Simulation summary

Formula, Space group, Case, measured, Theory, Atomic volume [Å³ per atom]
ThSrF₆, No. 225, -, -, DFT (r2SCAN), 25.2
Ga₃CuP₂Se₂, No. 115, -, -, DFT (PBEsol), 20.8
Al₂InN₃, No. 36, -, -, PET-OMAD-S (machine-learned potential), 11.9
TaNb2IrNi2, I4/mmm, -, -, DFT (PBEsol), 14.5
ZrTiVN3, Imm2, -, -, hybrid DFT (HSE06), 10.0
Al₂Ag₂La, No. 139, -, -, DFT (LDA), 20.3
Ag2ZnGeS3Se, Cm, -, -, hybrid DFT (HSE06), 22.5
Tl₂MgSiSe₄, No. 121, +2% isotropic strain within the (001) plane, -, DFT (LDA), 25.2
Sc₄C₂SbAs, No. 187, -, -, DFT (r2SCAN), 17.2
2H-WSe2, P63/mmc, at 4.5 GPa, WSe2 (P63/mmc) at ambient pressure: volume 20.26 Å³/atom (diffraction), rev-vdW-DF2, 19.1
Cd₃Se₂Te, No. 156, -, -, PBE0, 31.0
pyrite-type SiN₂, -, uniaxial strain ε = +0.5% along [110], -, DFT (r2SCAN), 7.3